Calculated properties

Within WC, Sn3Ti3Zr2Hf (Amm2) is found to have a calculated electronic band gap of 0.00 eV.

The (110) surface of CuPdHf (I4mm) (11.9 Å thin film) was studied in DFT-HSE06, where its calculated electronic band gap equals 0.00 eV.

Within DFT-PBEsol, CdSn2TeS2 (Cmcm) is found to have a calculated electronic band gap of 0.00 eV.

Lu4Te3S2O2 (C2) was studied in B1WC, where its calculated electronic band gap equals 1.83 eV.

Within DFT-r2SCAN, the (100) surface of Co2RuTa (I4/mmm) (9.2 Å thin film) is found to have a calculated electronic band gap of 0.00 eV.

Ti3Hf2Ge4 (P21/c) was studied in optB88-vdW, where its calculated electronic band gap equals 0.00 eV.

Au7PdCu (P312) was studied in DFT (LDA), where its calculated electronic band gap equals 0.00 eV.

The (001) surface of PdBaSi (P213) (10.0 Å thin film) was studied in DFT-r2SCAN, where its calculated electronic band gap equals 0.00 eV.

Within r²SCAN-L, Li2BrI (I-42d) is found to have a calculated electronic band gap of 4.85 eV.

Experiment gives bulk TaV2 (C14, P63/mmc) a band gap of 0 eV (a metal, no gap). The (10-10) surface of TaV2 (P63/mmc) (4.4 Å film) was studied in DFT-HSE06, where its calculated electronic band gap equals 0.00 eV.

In experiments on Zn4CdS5 (alloy, F-43m), the band gap is 3.25 eV (film, 190 nm, optical absorption). Within DFT-HSE06, Zn4CdS5 (Imm2) is found to have a calculated electronic band gap of 2.90 eV.

ZnMg3Ca (P21/m) was studied in vdW-DF-cx (remark: doubtful: it relaxed to a cell whose proportions differ from the given one's by over 8%), where its calculated electronic band gap equals 0.00 eV.

The (0001) surface of ZnPt2Ge2 (P-3m1) (10.3 Å thin film) was studied in HISS, where its calculated electronic band gap equals 0.00 eV.

Within DFT-HSE06, the (10-10) surface of C14 Zn2Ti (8.6 Å thin film) is found to have a calculated electronic band gap of 0.00 eV.

HgZn3Te4 (Pmm2) was studied in WC, where its calculated electronic band gap equals 0.61 eV.

The (001) surface of AlZnMg3 (C2/m) (8.3 Å thin film) was studied in DFT-HSE06, where its calculated electronic band gap equals 0.00 eV.